| crystal | space group | case | functional | remark | calculated minimum vertical band gap [eV] | experimental value |
|---|---|---|---|---|---|---|
| (0 0 1)-oriented LiSbS2 surface | C2/c | 10.9-Å-thick slab | HSE03 | doubtful: the k-points may have missed a band edge, or a crossing of bands | 0.327 | - |
| AlNbO4 (aluminium niobate) | Cmmm | - | GLLB-SC | - | 3.610 | - |
| Sc2GaN3 (scandium gallium nitride) | P-3m1 | (10-10) face, 10.8-Å-thick slab | DFT-PBE | - | 1.282 | - |
| (0 1 0)-oriented SnSiO4 surface | Pc | 10.7-Å-thick slab | HSE06@PBE | - | 4.690 | - |
| 6H-zinc(II) sulfide | P63mc | - | PBE+D4 | - | 2.207 | band gap 3.84 eV (6H) |
| GaAl2P3 (gallium aluminum phosphide) | Imm2 | (1 0 0) face, 5.8-Å-thick slab | HSE06@PBE | - | 1.341 | - |
| (11-20)-oriented ZnGePAs surface | R3m | 7.8-Å-thick slab | PBE+D3 | - | 0.731 | - |
| Sn3S4Se2 | Cm | two-dimensional crystal, 1 monolayer | HSE06@PBE | - | 1.727 | - |
| (11-20)-oriented InAlPAs surface | R3m | 4.0-Å-thick slab | DFT-PBE | - | 2.073 | - |
| (1 1 0)-oriented zinc-blende aluminium arsenide surface | - | 6.1-Å-thick slab | DFT-PBEsol | - | 0.551 | bulk AlAs (cubic, F-43m): smallest direct gap 2.95 eV |
| (10-10)-oriented wurtzite zinc(II) oxide surface | P63mc | 11.4-Å-thick slab | PBE0@PBE | - | 3.236 | bulk ZnO (P63mc): band gap 3.37 eV (powder, 10 K, photoluminescence) |
| AlGaAs2 (aluminum gallium arsenide) | Cm | - | DFT (LDA) | - | 1.048 | - |